First-principles data

In experiments on Ga4 Sr1 (I4/mmm), the volume is 21.19 Å³/atom (diffraction). Calculations on Ga4 Sr1 (space group I4/mmm) with PET-OMAD-S (machine-learned potential) yield a volume per atom of 20.5 A^3/atom. Experimentally, unstrained FeS2 (Pnnm) has a volume of 13.61 Å³/atom (diffraction). Calculations on orthorhombic FeS2 (+1.5% uniaxial strain along [001]) with PBEsol yield a volume per atom of 13.1 A^3/atom. Calculations on Ca1 Ge2 Mg1 O6 (space group R-3) with PBE yield a volume per atom of 12.6 A^3/atom. In experiments on unstrained Mo1 P1 (P-6m2), the volume is 14.35 Å³/atom (diffraction). With PBEsol, we obtain for Mo1 P1 (space group P-6m2) (+1.6% uniaxial strain along [0001]) a volume per atom of 14.2 A^3/atom. Calculations on zinc-blende AlP (space group F-43m) (+1% uniaxial strain along [111]) with RPBE yield a volume per atom of 21.2 A^3/atom. Calculations on Al3 Cu1 (space group P4/mmm) with LDA yield a volume per atom of 14.2 A^3/atom. With r²SCAN+D3(BJ), we obtain for Ga3As2Sb (space group I-4m2) a volume per atom of 24.4 A^3/atom. In the lab, unstrained BAs (F-43m) shows a volume of 13.63 Å³/atom (diffraction). With GFN1-xTB (tight binding), we obtain for cubic BAs (+1.2% biaxial strain in the (001) plane) a volume per atom of 13.3 A^3/atom. With PBE+D3, we obtain for Al2 As1 Ga1 P2 (space group I-4m2) a volume per atom of 21.6 A^3/atom. Calculations on Al1 Ba1 H1 Si1 (space group P3m1) (-0.8% uniaxial strain along [0001]) with revPBE+D3(BJ) yield a volume per atom of 20.0 A^3/atom. Calculations on Ga2AlNAs2 (space group I-4m2) (+2% biaxial strain in the (001) plane) with r2SCAN yield a volume per atom of 18.9 A^3/atom. When NbN (P63/mmc) at ambient pressure is measured, the volume is 10.55 Å³/atom (diffraction). With PBEsol, we obtain for δ′-NbN (space group P63/mmc) (at 12 GPa) a volume per atom of 10.1 A^3/atom. As measured, unstrained CaSi2 (P-3m1) has a volume of 22.25 Å³/atom (diffraction). Calculations on 3R-CaSi2 (space group R-3m) (+2.4% uniaxial strain along [11-20]) with r2SCAN yield a volume per atom of 22.7 A^3/atom. With r2SCAN, we obtain for C2 Ta1 V1 (space group P-6m2) a volume per atom of 11.9 A^3/atom. Experiment gives KYS2 (R-3m) at ambient pressure a volume of 25.54 Å³/atom (293 K, diffraction). Calculations on KYS2 (space group R-3m) (at 4 GPa) with r2SCAN yield a volume per atom of 24.1 A^3/atom. Experimentally, LiIr (P-6m2) has a volume of 13.36 Å³/atom (diffraction). With PET-OMAD-S (machine-learned potential), we obtain for LiIr (space group P-6m2) a volume per atom of 13.1 A^3/atom. Calculations on Hg2 S3 Zn1 (space group P3m1) with PBEsol yield a volume per atom of 23.3 A^3/atom. Measurements on LiI (Fm-3m) find a volume of 27.00 Å³/atom (diffraction). Calculations on rock-salt LiI with rev-vdW-DF2 yield a volume per atom of 27.1 A^3/atom. As measured, GeO2 (P42/mnm) has a volume of 9.26 Å³/atom (diffraction). With r2SCAN, we obtain for beta-cristobalite-type GeO2 (space group I-42d) a volume per atom of 16.1 A^3/atom. In experiments on Na2Se (Fm-3m), the volume is 26.31 Å³/atom (diffraction). With LDA, we obtain for antifluorite Na2Se (space group Fm-3m) a volume per atom of 24.7 A^3/atom. Measurements on ZrB2 (P6/mmm) find a volume of 10.18 Å³/atom (diffraction). Calculations on AlB2-type ZrB2 with PBEsol yield a volume per atom of 10.1 A^3/atom. In the lab, KTaO3 (Pm-3m) shows a volume of 12.69 Å³/atom (298 K, diffraction). Calculations on KTaO3 (space group Pm-3m) with PBE yield a volume per atom of 12.8 A^3/atom. With optB86b-vdW, we obtain for Ge2Si (space group I41/amd) (+3% biaxial strain in the (001) plane) a volume per atom of 23.4 A^3/atom. Calculations on Mo3 Ti1 (space group Pm-3n) with PBE yield a volume per atom of 16.0 A^3/atom.